Computed values

crystal & space group & theory & result & observed \\
\hline
rhombohedral IrRhCu₂O₄ & R-3m & HSE06 hybrid DFT & calculated lowest direct bandgap 2.43 eV & - \\
TlY2F7 & Cmmm & HSE06 hybrid DFT & calculated lowest direct bandgap 6.93 eV; calculated band gap with SOC 6.34 eV & - \\
rhombohedral OsLi₂O₅ & R32 & r2SCAN meta-GGA & calculated lowest direct bandgap 2.26 eV & - \\
tetragonal CdSiP₂ & I-42d & HSE06 hybrid DFT & calculated lowest direct bandgap 1.98 eV & smallest direct gap = 2.71 eV (chalcopyrite, 90 K, thermoreflectance) \\
KLa2PTe2 & P-3m1 & HSE06 hybrid DFT & calculated lowest direct bandgap 1.69 eV & - \\
hexagonal Sc₂H₃P₃O₉ & P6₃/m & r2SCAN meta-GGA & calculated lowest direct bandgap 5.34 eV & - \\
Ruddlesden-Popper Ba2SnO4 & I4/mmm & HSE06 hybrid DFT & calculated lowest direct bandgap 4.82 eV & - \\
tetragonal AlLiSi₂N₄ & I-4 & HSE06 hybrid DFT & calculated lowest direct bandgap 4.95 eV & - \\
cubic WSeBr & F-43m & HSE06+D3 & calculated lowest direct bandgap 1.88 eV; crystal density 9.13 g/cm^3 & - \\
tetragonal Zn₂GeSe₄ & I-42m & HSE06 hybrid DFT & calculated lowest direct bandgap 2.55 eV & - \\
2H-WSe2 & P63/mmc & HSE06 hybrid DFT & calculated lowest direct bandgap 1.94 eV & smallest direct gap = 1.78 eV (2H, single crystal, 117 K, A exciton series limit, n = 2 to 5, thickness above 200 nm, exciton absorption series) \\
monoclinic PdLi₂O₃ & C2/m & HSE06 hybrid DFT & calculated lowest direct bandgap 3.40 eV & band gap = 2.29 eV (UV-vis diffuse reflectance) \\